{"compound": "In2GaN3", "space_group": "P-3m1", "system": "at 20 GPa", "method": "HSE06 hybrid DFT", "calculated band gap [eV]": 2.19}
{"compound": "MnO", "space_group": "Cmc21", "observed": "MnO (Fm-3m): band gap = 4.1 eV (powder, O K-edge x-ray emission and absorption)", "method": "HSE06 hybrid DFT", "calculated band gap [eV]": 2.01}
{"compound": "GePtO4", "space_group": "P2/m", "method": "r2SCAN meta-GGA", "calculated band gap [eV]": 0.40}
{"compound": "Al3CoIr2", "space_group": "P-3m1", "method": "DFT-LDA", "calculated band gap [eV]": 0.00}
{"compound": "ordered Cd0.25Mg0.75Se0.25Te0.75", "space_group": "Amm2", "method": "GW (G0W0 from r2SCAN)", "calculated band gap [eV]": 2.74}
{"compound": "InBaAs", "space_group": "P3m1", "system": "fixed BaInSb cell", "method": "HSE06 hybrid DFT", "calculated band gap [eV]": 1.02}
{"compound": "Al3Ga2InAs4Sb2", "space_group": "Cm", "system": "uniaxial strain ∥ [100]: +3%, transverse dimensions constant", "method": "r2SCAN+SOC", "calculated band gap [eV]": 0.27}
{"compound": "Cd3Ca2Se4Te", "space_group": "Cm", "method": "WC", "calculated band gap [eV]": 0.57}